Within DFT-r2SCAN, Ca₄TiSn₃Si₄O₂₀ (#2) (remark: without LO-TO splitting) is found to have a highest Γ-point phonon frequency of 984 cm⁻¹. NaAl(CO₃)(OH)₂ (#74) was studied in DFT-r2SCAN (remark: without LO-TO splitting), where its highest Γ-point phonon frequency equals 3431 cm⁻¹. Experiment gives it a highest zone-centre phonon of 3280 cm⁻¹ (powder, infrared absorption). K2TiO3 (Cmcm) was studied in DFT-r2SCAN (remark: without LO-TO splitting), where its highest Γ-point phonon frequency equals 818 cm⁻¹. Within DFT-r2SCAN, Ge₃Se₄ (#12) (remark: has imaginary modes; without LO-TO splitting) is found to have a highest Γ-point phonon frequency of 242 cm⁻¹. Cu₂MnSiTe₄ (#121) was studied in r2SCAN+rVV10 (remark: without LO-TO splitting), where its highest Γ-point phonon frequency equals 349 cm⁻¹. TbN (Fm-3m) was studied in DFT-r2SCAN (remark: without LO-TO splitting), where its highest Γ-point phonon frequency equals 124 cm⁻¹. SrFeOS (#11) was studied in DFT-r2SCAN (remark: without LO-TO splitting), where its highest Γ-point phonon frequency equals 431 cm⁻¹. SrGa₂Te₄ (#97) was studied in r2SCAN+rVV10 (remark: without LO-TO splitting), where its highest Γ-point phonon frequency equals 236 cm⁻¹. AsS₂ (#2) was studied in r2SCAN+rVV10 (remark: without LO-TO splitting), where its highest Γ-point phonon frequency equals 482 cm⁻¹. galaxite (MnAl₂O₄) was studied in PBEsol+U (remark: without LO-TO splitting), where its highest Γ-point phonon frequency equals 754 cm⁻¹. As measured, it has a highest zone-centre phonon of 775 cm⁻¹ (single crystal, Raman). DyPo (#225) was studied in r2SCAN+rVV10 (remark: has imaginary modes; without LO-TO splitting), where its highest Γ-point phonon frequency equals 129 cm⁻¹. Within r2SCAN+rVV10, SrP₂S₆ (#15) (remark: without LO-TO splitting) is found to have a highest Γ-point phonon frequency of 650 cm⁻¹. Ca3(BH4)3(BO3) (Cmc21) was studied in DFT-r2SCAN (remark: without LO-TO splitting), where its highest Γ-point phonon frequency equals 2495 cm⁻¹. Within r2SCAN+U, GaMoO₄ (#109) (remark: without LO-TO splitting) is found to have a highest Γ-point phonon frequency of 842 cm⁻¹. Sr₆ScRu₂O₁₂ (#12) was studied in DFT-r2SCAN (remark: without LO-TO splitting), where its highest Γ-point phonon frequency equals 810 cm⁻¹. SrZnO₂ (#62) was studied in DFT-r2SCAN (remark: without LO-TO splitting), where its highest Γ-point phonon frequency equals 651 cm⁻¹. Within DFT-r2SCAN, La₃ZnO₆ (#36) (remark: has imaginary modes; without LO-TO splitting) is found to have a highest Γ-point phonon frequency of 551 cm⁻¹. BaCoF₄ (#9) was studied in r2SCAN+U (remark: without LO-TO splitting), where its highest Γ-point phonon frequency equals 489 cm⁻¹. Within DFT-r2SCAN, lanarkite-type Pb₂MoO₅ (remark: without LO-TO splitting) is found to have a highest Γ-point phonon frequency of 912 cm⁻¹. LaTaON₂ (#26) was studied in DFT-r2SCAN (remark: without LO-TO splitting), where its highest Γ-point phonon frequency equals 925 cm⁻¹. Within r2SCAN+U, Ba2Mn2O5 (Pbam) (remark: without LO-TO splitting) is found to have a highest Γ-point phonon frequency of 608 cm⁻¹. SbS₂ (#12) was studied in r2SCAN+rVV10 (remark: without LO-TO splitting), where its highest Γ-point phonon frequency equals 482 cm⁻¹. Within DFT-r2SCAN, ZnBe₂Te₃ (#9) (remark: without LO-TO splitting) is found to have a highest Γ-point phonon frequency of 469 cm⁻¹. C49 TiSi₂ (#63) was studied in DFT-r2SCAN (remark: without LO-TO splitting), where its highest Γ-point phonon frequency equals 474 cm⁻¹.